Calculated properties

MgZnSn4O10 (Amm2), (001) plane strained biaxially by +2% by PBEsol -> V/N 13 Å³ per atom
Al3PAs2 (I-4m2) by GFN1-xTB (tight binding) -> V/N 22 Å³ per atom
Ge2SeTe (R-3m) by PBEsol -> V/N 24 Å³ per atom
WCo3PtNi3 (P-4m2) by PBEsol -> V/N 11 Å³ per atom
GaAl2N3 (P-3m1) by vdW-DF2 -> V/N 10 Å³ per atom
ordered Ga0.25Al0.75As (Cm) by GFN1-xTB (tight binding) -> V/N 22 Å³ per atom
FeIr2In7 (Fmm2) by PBE -> V/N 22 Å³ per atom
alpha-LiGaO2 by r2SCAN -> V/N 9 Å³ per atom; vs experiment: LiGaO2 (Pna21): volume 10.75 Å³/atom (diffraction)
Cd3In2SnO8 (Cm) by LAK -> V/N 15 Å³ per atom
InAlN2 (Pmc21), +2.4% biaxial strain in the (001) plane by PBE -> V/N 14 Å³ per atom
omeiite (OsAs2) (Pnnm) by PBE -> V/N 17 Å³ per atom; vs experiment: volume 16.66 Å³/atom (298 K, diffraction)
ordered Ta0.25Nb0.75N (Pm), +1% uniaxial strain parallel to [010] by PBE -> V/N 13 Å³ per atom
ordered Ge0.5Si0.5C (P-4m2) by LDA -> V/N 11 Å³ per atom
In5AlP6 (P-4m2), pressurized to 6 GPa by SCAN -> V/N 23 Å³ per atom
Ca3AsPO8 (R3m), +3% uniaxial strain parallel to [11-20] by PET-OMAD-S (machine-learned potential) -> V/N 12 Å³ per atom
MgCd2ZnTe4 (Pm), pressurized to 3 GPa by r2SCAN -> V/N 31 Å³ per atom
rutile ZnF2, pressurized to 2.5 GPa by PBEsol -> V/N 11 Å³ per atom; vs experiment: ZnF2 (P42/mnm) at ambient pressure: volume 11.56 Å³/atom (diffraction)
ordered Sn0.125Ge0.875 (Pmm2), (001) plane strained biaxially by +1.6% by PET-OMat-S (machine-learned potential) -> V/N 26 Å³ per atom
cubic PbTiO3 (Pm-3m) by PBE -> V/N 13 Å³ per atom; vs experiment: PbTiO3 (P4mm): volume 12.67 Å³/atom (158 K, diffraction)
Si4C3Ge (Amm2) by LDA -> V/N 12 Å³ per atom
BaSrTi2O6 (Cm) by SevenNet-l3i5 (machine-learned potential) -> V/N 13 Å³ per atom
LaPb3 (Pm-3m) by PBEsol -> V/N 29 Å³ per atom; vs experiment: volume 30.16 Å³/atom (diffraction)
cubic K2SnBr6 (Fm-3m) by PBEsol -> V/N 32 Å³ per atom
Ge5C (Imm2) by PBE -> V/N 19 Å³ per atom
MnPS3 (C2/m), +2.25% uniaxial strain parallel to [010] by r2SCAN+rVV10 -> V/N 21 Å³ per atom
HfTa3O8 (Cmmm) by PBEsol -> V/N 10 Å³ per atom
orthorhombic W2C by r2SCAN -> V/N 12 Å³ per atom
SnBiSbS4 (I-4m2), pressurized to 2 GPa by optB88-vdW -> V/N 26 Å³ per atom
Al2Hf2O7 (C2/m) by MACE-MPA-0 (machine-learned potential) -> V/N 13 Å³ per atom
LuTa3O9 (P2_1/m), (100) plane strained biaxially by -0.75% by r2SCAN -> V/N 12 Å³ per atom
VCoNiSi3 (R3m) by PBEsol -> V/N 13 Å³ per atom
Ba2ZrMoO6 (Fm-3m), -1.2% uniaxial strain parallel to [111] by LDA -> V/N 13 Å³ per atom